DFT results

GFN1-xTB (tight binding) predicts that a vanadium-on-niobium substitution (7-fold site) in Nb5Se4 [I4/m] (1 of 15 replaced) has an electronic density of states near the Fermi level (within about 0.4 eV) of 1.560 states/eV per atom.
r²SCAN+rVV10+SOC predicts that Pt4SSe7 [P3m1] has an electronic density of states near the Fermi level (within about 0.4 eV) of 0.185 states/eV per atom.
mBEEF predicts that the (010) facet of AgGaSTe [Cc] (thickness t = 12.7 Å) has a VBM depth below vacuum of 5.77 eV.
HSE12 gives Co3Ag [Pmmn] an atomic volume of 14.2 Å3/atom.
DFT-r2SCAN predicts that La2NiTiO6 [P21/c] has a largest single-site spin moment (m_max) of 1.663 μB. In the lab, it shows an ordered moment of 2.05 μB (for Ni, 1.5 K, neutron powder diffraction).
PET-OMat-S (machine-learned potential) predicts that Ni4ZnAl [C2/m] has a formation energy per atom of -0.29 eV/atom.
DFT-PBEsol predicts that the (11-20) facet of Ti4AlSiN2 [P-6m2] (thickness t = 4.4 Å) has a surface energy σ of 2.40 J m-2.
optB88-vdW predicts that a phosphorus-on-silicon substitution (site 2 of 4) in SnSi4 [C2/c] (1 of 24 replaced) (remark: doubtful: it includes the strain energy of another functional's geometry) has a substitutional energy of 0.12 eV.
DFT-PBEsol predicts that a neutral native gold interstitial in Y3Pt2Au3 [P31m] (cell size N_atoms = 24) has an electronic density of states near the Fermi level (within about 0.4 eV) of 0.530 states/eV per atom.
DFT-HSE06 predicts that the (010) surface of Mg4La2IrRh [Amm2] (6.2 Å film) has an electronic density of states near the Fermi level (within about 0.2 eV) of 0.516 states/eV per atom.
PET-MAD-S 1.6 (machine-learned potential) gives In6AlGaAs2Sb6 [Cm] a shear modulus (VRH average) of 22.39 GPa, a Hill Young's modulus EH of 57.89 GPa, a max. Γ phonon freq. (computed cell) of 306.0 cm⁻¹, a mixing enthalpy with respect to R3m In3GaAsSb3 and R3m In3AlAsSb3 of 0.866 meV atom⁻¹, a ν_VRH of 0.293 and a hardness (Vickers, empirical estimate) of 3.381 GPa.
DFT-PBEsol gives Y3AgZn2 [P4/mmm] an incompressibility of 69 GPa.
DFT-r2SCAN predicts that W2RuNi [P4/mmm] has a cell length a of 3.814 Å and a unit-cell edge length c of 3.819 Å.
DFT-HSE06 gives the (11-20) facet of BaSrCl4 [R-3m] (thickness t = 7.5 Å) an electron affinity of 1.20 eV.
v2-sregTM gives FeSi-type PdAl an electronic density of states near the Fermi level (within about 0.4 eV) of 0.271 states/eV per atom.
DFT-PBEsol gives Ir substituting for Ta in wolframite-type ScTaO4 [P2/c] (25% Ir) a calculated max. energy gap near EF of 1.908 eV and a calculated electronic gap between occupied and empty levels of 0.000 eV.
PET-OMat-S (machine-learned potential) gives Au12Zn3Cu [Im-3m] a shear modulus (VRH average) of 18.85 GPa, a Hill Young's modulus EH of 53.85 GPa, a max. Γ phonon freq. (computed cell) of 139.1 cm⁻¹, a mixing enthalpy with respect to Pm-3m Au3Cu and Pm-3m Au3Zn of -1.652 meV atom⁻¹, a ν_VRH of 0.429 and an aggregate compressional wave velocity VP of 3.068 km/s.
DFT-PBEsol gives the (110) facet of Ta5Ru3 [P4/mmm] (thickness t = 4.5 Å) a calculated bandgap of 0.00 eV.
DFT (LDA) gives a bismuth-on-tin substitution in Cu2Sn [P4/nmm] (1 of 8 replaced) an electronic density of states near the Fermi level (within about 0.4 eV) of 0.315 states/eV per atom.
PET-OMat-S (machine-learned potential) predicts that the (100) facet of YbAg2Si2 [I4/mmm] (thickness t = 8.3 Å) has a surface energy σ of 1.20 J m-2.
DFT-r2SCAN predicts that a neutral vacant iridium site in Zr2IrNi3Si4 [P-4m2] (cell size N_atoms = 40) has an electronic density of states near the Fermi level (within about 0.4 eV) of 0.364 states/eV per atom.
DFT-r2SCAN gives the (110) facet of Mg4ScZn5 [P4/mmm] (thickness t = 9.2 Å) (remark: doubtful: the cells may differ in a second way, such as a distortion that only some of them made, so their differences needn't come from the stated change) a workfunction of 3.78 eV.
DFT (LDA) predicts that the (100) facet of Ag2SiSe3 [Cmc21] (thickness t = 6.0 Å) has a VBM depth below vacuum of 5.64 eV.
HSE06+D3(BJ) predicts that TaMoS3Se [Cm] has an electronic density of states near the Fermi level (within about 0.4 eV) of 0.349 states/eV per atom.
r²SCAN+D3(BJ) predicts that AlSbSe4 [C2/m] has an electronic density of states near the Fermi level (within about 0.4 eV) of 0.454 states/eV per atom.
PET-OMat-S (machine-learned potential) predicts that an aluminum-on-tin substitution in BaAg2SnSe3Te [P1] (1 of 4 replaced) has a substitutional energy of -0.98 eV.
DFT-r2SCAN gives ScCoPt2 [P4/mmm] a net magnetic moment μ of 0.43 μB/atom.
DFT-r2SCAN predicts that Sr3PtAlIn2Sn2 [Amm2] has an average distance from Al to its 6 nearest neighbors of 2.915 Å.
vdW-DF3-opt1 gives Cs2P3 [Fmmm] an atomic volume of 34.1 Å3/atom. Experimentally, it has a volume of 35.29 Å³/atom (diffraction).
DFT-PBEsol gives CuCd2AlS4 [I-4] (remark: doubtful) an εs of 9.8.
r²SCAN+SOC gives Ca2MgIn6 [P-3m1] (remark: doubtful) an electronic density of states near the Fermi level (within about 0.2 eV) of 0.364 states/eV per atom.
MGGAC predicts that Hf substituting for Ta (next to 4 Ir and 4 Mo) in Ta4Mo3Ir [Pmmm] (6.25% Hf) has an electronic density of states near the Fermi level (within about 0.4 eV) of 0.529 states/eV per atom.